{"formula": "Sn3CuAg2", "sg": "R-3c", "xc": "WC", "average DOS within approximately ±0.4 eV of the Fermi level [states/eV per atom]": 0.377}
{"formula": "ZnSrSi2O6", "sg": "R-3, No. 148", "case": "on the lattice of SrZnC2O6", "xc": "r2SCAN", "calculated direct gap Eg,dir [eV]": 5.111}
{"formula": "RbBeAs", "sg": "P63/mmc", "xc": "r2SCAN", "directionally averaged hole effective mass (harmonic mean) [m_0]": 0.330, "arithmetic mean of the Voigt and Reuss shear moduli [GPa]": 31.41, "polycrystalline Young's modulus (Hill) [GPa]": 75.17, "single-crystal elastic constant C11 [GPa]": 112.7, "single-crystal elastic constant C12 [GPa]": 24.63}
{"formula": "Mn3ZnC2 (manganese zinc carbide)", "sg": "P63/mmc, No. 194", "case": "no spin", "xc": "rMS-RPBEl", "remark": "doubtful: it includes the strain energy of another functional's geometry", "energy difference ΔE with respect to the ferromagnetically initialised state [meV per Mn atom]": 479.4}
{"formula": "BiCsSSe", "sg": "R3m, No. 160", "case": "-0.8% biaxial strain in the (0001) plane", "xc": "r2SCAN+SOC", "volume [A^3/atom]": 32.3}
{"formula": "Hf3S4SeTe", "sg": "P3m1, No. 156", "case": "+1.6% biaxial strain in the (0001) plane, other dimensions held", "xc": "N12", "average DOS within approximately ±0.2 eV of the Fermi level [states/eV per atom]": 0.221}
{"formula": "Fe5Pb", "sg": "P-3m1", "xc": "LDA+SOC", "average DOS within approximately ±0.2 eV of the Fermi level [states/eV per atom]": 0.776, "maximum local spin moment [Bohr magnetons]": 2.446, "largest orbital moment magnitude on any atom [Bohr magnetons]": 0.085}
{"formula": "BaIrSnO6", "sg": "P312", "xc": "HSE06", "net spin moment [μB/atom]": 0.33}
{"formula": "vanadium aluminum carbide MAX phase", "xc": "PBEsol", "volume [A^3/atom]": 11.8}
{"formula": "CH3Cl3Sn", "sg": "Pnma, No. 62", "xc": "r2SCAN+D3(BJ)", "d_max from C to its first coordination shell [Å]": 1.086}
{"formula": "TaHf2S2Se4", "sg": "Cm, No. 8", "xc": "r2SCAN-L", "calculated bandgap [eV]": 0.00}
{"formula": "FeZnSn2O6 (iron zinc tin oxide)", "sg": "R3, No. 146", "xc": "AM05", "average DOS within approximately ±0.2 eV of the Fermi level [states/eV per atom]": 0.615, "degree of spin polarisation around EF [%]": -96.58, "maximum local spin moment [Bohr magnetons]": 3.676}
{"formula": "Th2FeSnN2As2", "sg": "P-4m2", "xc": "HSE12s", "net spin moment [μB/atom]": 0.32}
{"formula": "HfPd9Sn2 intermetallic", "sg": "P4/mmm, No. 123", "xc": "PBEsol", "volume [A^3/atom]": 15.6}
{"formula": "AuTl2K3O2Te", "sg": "P-4m2, No. 115", "xc": "HISS", "calculated bandgap [eV]": 1.66}
{"formula": "SnSi3O8", "sg": "C2, No. 5", "case": "+4.5% biaxial strain in the (001) plane", "xc": "PBEsol", "average electron effective mass [m_0]": 0.82}
{"formula": "C12H12O4", "sg": "C2/m, No. 12", "case": "at 3 GPa", "xc": "r2SCAN+D3(BJ)", "d_max from H to its first coordination shell [Å]": 1.086, "relative volume change [%]": -12.15}
{"formula": "Hf3Ta3In2 intermetallic", "sg": "I4mm, No. 107", "xc": "PBEsol", "compression modulus [GPa]": 133}
{"formula": "La6CuAgAl6Si4", "sg": "P-62m", "xc": "PET-MAD-S 1.6 (machine-learned potential)", "lowest optical-branch frequency at the BZ center (negative for an imaginary mode) [cm⁻¹]": 62.28}
{"formula": "Mg4WTe3O16", "sg": "C2", "case": "-2% biaxial strain in the (001) plane", "xc": "HSE06", "calculated bandgap [eV]": 4.31}
{"formula": "BiSbO4 (bismuth antimonate)", "sg": "I41/amd, No. 141", "xc": "PBEsol", "volume [A^3/atom]": 15.8, "measured": "BiSbO4 (C2/c): volume = 12.86 Å³/atom (293 K, diffraction)"}
{"formula": "Y2LuHf3Ir6 intermetallic", "sg": "Immm, No. 71", "xc": "optB88-vdW", "remark": "doubtful: it includes the strain energy of another functional's geometry", "enthalpy of formation [eV/atom]": -0.92}
{"formula": "Ni3CoSe2S2", "sg": "Cmm2, No. 35", "xc": "MS1", "remark": "doubtful: it includes the strain energy of another functional's geometry", "enthalpy of formation [eV/atom]": -0.23}
{"formula": "Co2Al3 intermetallic", "sg": "I4/mmm, No. 139", "xc": "TM", "net spin moment [μB/atom]": 0.22}
{"formula": "Y3HfO (yttrium hafnium oxide)", "sg": "Pm-3m, No. 221", "xc": "r2SCAN", "enthalpy of formation [eV/atom]": -1.13}
{"formula": "PuRu2 intermetallic", "sg": "Fd-3m, No. 227", "xc": "PBEsol", "lowest optical-branch frequency at the BZ center (negative for an imaginary mode) [cm⁻¹]": 46.84}
{"formula": "hexagonal zinc telluride", "sg": "P63mc, No. 186", "case": "-1% uniaxial strain along [11-20]", "xc": "rMGGAC", "average electron effective mass [m_0]": 0.24, "measured": "unstrained ZnTe (F-43m): electron mass = 0.13 m_e"}
{"formula": "Nd2MnRePb2 intermetallic", "sg": "P-4m2, No. 115", "xc": "PBEsol", "remark": "doubtful", "average DOS within approximately ±0.2 eV of the Fermi level [states/eV per atom]": 2.325}
{"formula": "Li10Zn4O9 (lithium zinc oxide)", "sg": "P42/nmc, No. 137", "xc": "r2SCAN", "average electron effective mass [m_0]": 0.53}
{"formula": "Ga2Cu4AgLiS8", "sg": "Amm2, No. 38", "xc": "r2SCAN", "volume [A^3/atom]": 18.9}
{"formula": "vacancy-ordered double perovskite Rb2SeBr6", "sg": "Fm-3m", "case": "-2.4% uniaxial strain along [111]", "xc": "SevenNet-l3i5 (machine-learned potential)", "elastic strain energy [meV/atom]": 0.926, "uniaxial stress (+ tensile, − compressive) [GPa]": -0.350}
{"formula": "alpha-niobium dioxide", "sg": "I41/a, No. 88", "case": "at 1.5 GPa", "xc": "PBEsol", "lowest optical-branch frequency at the BZ center (negative for an imaginary mode) [cm⁻¹]": 66.59}